{"compound": "Co3NbGe2", "space_group": "#194", "method": "AM05", "ΔH_f [eV/atom]": -0.41}
{"compound": "NiPt2Nb", "space_group": "#139", "method": "r²SCAN", "mean atomic volume [Å3/atom]": 14.5}
{"compound": "NiAs-type niobium monosulfide", "space_group": "#194", "system": "initialized in the NiAs-type phase", "method": "PET-MAD-S 1.6 (machine-learned potential)", "single-crystal elastic constant C44 [GPa]": 158.2, "ν_H": 0.269, "polycrystalline longitudinal sound velocity [km s⁻¹]": 6.560, "transverse elastic wave velocity in the polycrystal [km s⁻¹]": 3.686, "Θ_D (elastic) [K]": 488.0}
{"compound": "Cu5AgRu2", "space_group": "#156", "method": "r²SCAN", "theoretical density [g/cm³]": 10.06, "average distance from each atom to its closest neighbor [Å]": 2.567, "unit-cell edge length a [Å]": 2.631, "unit cell dimension c [Å]": 17.29, "average distance from the Ag site to its 12 nearest neighbors [Å]": 2.731}
{"compound": "SbInF6", "space_group": "R-3", "method": "r²SCAN", "remark": "doubtful", "hole conductivity effective mass (directional harmonic mean) [m0]": 1.714}
{"compound": "Mg2MoInO6", "space_group": "R3", "method": "MACE-MPA-0 (machine-learned potential)", "mean atomic volume [Å3/atom]": 11.6}
{"compound": "Ni4TiSi5", "space_group": "#123", "method": "PBEsol", "ΔH_f [eV/atom]": -0.44}
{"compound": "PtTbAs", "space_group": "#216", "method": "PET-OMat-S (machine-learned potential)", "bulk modulus [GPa]": 103}
{"compound": "Mn2GeCl6", "space_group": "#12", "method": "rVV10", "mean atomic volume [Å3/atom]": 23.9}
{"compound": "VTlN2", "space_group": "#227", "method": "HSE06", "bulk modulus [GPa]": 124}
{"compound": "Al3Ir2Ta", "space_group": "#123", "method": "r²SCAN", "ΔH_f [eV/atom]": -0.81}
{"compound": "CoRu2Sb", "space_group": "Fm-3m", "method": "r2SCAN+SOC", "theoretical bandgap energy [eV]": 0.00}
{"compound": "ordered PdCoSi0.75Ge0.25", "space_group": "#107", "system": "constrained to the Pd4Pt4Si3Ge lattice", "method": "optB88-vdW", "net magnetic moment μ [μ_B/atom]": 0.00}
{"compound": "AuCsS2O8", "space_group": "#2", "method": "SOGGA11-X", "theoretical minimum direct band gap [eV]": 6.008}
{"compound": "CoRhNi4Al8", "space_group": "P2/m", "method": "r²SCAN", "theoretical bandgap energy [eV]": 0.00}
{"compound": "ordered Mg0.5Cd0.5BeTe2", "space_group": "#156", "method": "HSE06", "single-crystal elastic constant C33 [GPa]": 108.8, "single-crystal elastic constant C44 [GPa]": 14.26, "ν_H": 0.309, "polycrystalline longitudinal sound velocity [km s⁻¹]": 3.837, "transverse elastic wave velocity in the polycrystal [km s⁻¹]": 2.018, "Θ_D (elastic) [K]": 221.0}
{"compound": "C2N2Se3", "space_group": "#62", "method": "r2SCAN+D4", "hole conductivity effective mass (directional harmonic mean) [m0]": 1.371}
{"compound": "Cu7S5SeTe", "space_group": "#160", "method": "PBEsol", "mean atomic volume [Å3/atom]": 18.1}
{"compound": "LaCuOSe", "space_group": "P4/nmm", "method": "PBEsol+U", "conduction-band effective mass [m0]": 0.55}
{"compound": "Cd6BeTe7", "space_group": "#146", "method": "HSE06", "conduction-band effective mass [m0]": 0.11}
{"compound": "ordered PSe1.5S0.5", "space_group": "#8", "method": "rVV10", "mean atomic volume [Å3/atom]": 23.9}
{"compound": "Cd8SeS3Te4", "space_group": "Pm", "system": "at 1 GPa", "method": "HSE12s", "theoretical bandgap energy [eV]": 0.93}
{"compound": "PdSiSe3", "space_group": "#12", "system": "ε_[100] = -1%, uniaxial", "method": "r2SCAN+rVV10", "unit-cell edge length a [Å]": 14.47, "b [Å]": 3.582, "unit cell dimension c [Å]": 9.524, "theoretical density [g/cm³]": 5.183, "average distance from each atom to its closest neighbor [Å]": 2.322, "smallest first-neighbour distance of silicon [Å]": 2.281}
{"compound": "SnPb2HgTe4", "space_group": "#10", "method": "HSE06", "remark": "doubtful: it includes the strain energy of another functional's geometry", "ΔH_f [eV/atom]": -0.29}
{"compound": "Al2Ir2FeMnNb2", "space_group": "#115", "system": "+1.5% biaxial strain parallel to (001)", "method": "HSE06", "DOS near E_F (about ±0.2 eV) [states/eV per atom]": 0.137, "spin polarisation in the vicinity of the Fermi level [%]": 82.35, "maximum atom-resolved spin moment [Bohr magnetons]": 1.936}
{"compound": "TlICl6", "space_group": "#166", "method": "mBEEF", "mean atomic volume [Å3/atom]": 34.2}
{"compound": "LaCaNaBr6", "space_group": "#143", "method": "HSE06", "mean atomic volume [Å3/atom]": 28.4}
{"compound": "IrRuMoO6", "space_group": "#156", "method": "PET-OMat-S (machine-learned potential)", "remark": "without LO-TO splitting", "highest Γ-point phonon frequency [1/cm]": 595}
{"compound": "molybdenum(VI) oxide", "space_group": "#63", "system": "+1.6% biaxial strain parallel to (100)", "method": "ωB97X", "theoretical bandgap energy [eV]": 5.93, "experimental value": "unstrained MoO3 (orthorhombic layered, Pnma): band gap = 3.0 eV"}
{"compound": "RuZrTi2N4", "space_group": "#187", "system": "under 6 GPa pressure", "method": "r²SCAN", "mean atomic volume [Å3/atom]": 10.3}
{"compound": "CuAuSb", "space_group": "#198", "method": "HSE06", "DOS near E_F (about ±0.4 eV) [states/eV per atom]": 0.295}
{"compound": "Al5Ag6Ti", "space_group": "#65", "system": "+1.5% biaxial strain parallel to (001)", "method": "WC", "theoretical bandgap energy [eV]": 0.00}